Simulation summary

hexagonal TaTe2 in P-6m2, no. 187, 2D sheet, 1L | rVV10 | density of states within about 0.2 eV of the Fermi energy 0.983 states/eV per atom
tetragonal TbFe4Al8 in I4/mmm, no. 139, neutral antisite aluminum on the iron sublattice, 26-atom host supercell | DFT (PBEsol) | density of states within about 0.4 eV of the Fermi energy 0.998 states/eV per atom | spin polarization near EF -57.67 % | total spin moment ms of the cell 19.89 Bohr magnetons | largest single-site spin moment (m_max) 5.916 Bohr magnetons
tetragonal CdSiN2 in I-42d, no. 122, silicon-site boron, 1 in every 8 substituted | DFT (PBEsol) (remark: doubtful: the moment doesn't fit the electron count, so bands are partly filled on this k-mesh) | total spin moment ms of the cell 0.679 Bohr magnetons | largest single-site spin moment (m_max) 0.066 Bohr magnetons
Rh4CuAl3 in Pmmm, Li substituting for Cu, 1 in 4 | HSE06 hybrid DFT | density of states within about 0.4 eV of the Fermi energy 0.267 states/eV per atom
Mo2RuCu in P4mm, Pb substituting for Mo (next to 2 Cu, 8 Mo and 4 Ru), 1 in 16 | r2SCAN meta-GGA (remark: doubtful: it includes the strain energy of another functional's geometry) | substitutional energy 1.62 eV
cubic MgO in Fm-3m, no. 225 | r2SCAN+D3(BJ) | V/N 9.1 A^3/atom [experiment: volume = 9.35 Å³/atom (300 K, diffraction)]
monoclinic RhPt8Al2 in C2/m, no. 12 | PET-OMat-S (machine-learned potential) | formation energy -0.46 eV per atom
trigonal PdAuAgSn2 in P3m1, no. 156 | PBEsol+DMFT | largest local d moment surviving at long times in the paramagnet 0.014 Bohr magnetons | maximum instantaneous local moment of a d shell 0.677 Bohr magnetons | quasiparticle mass enhancement factor m*/mb 1.005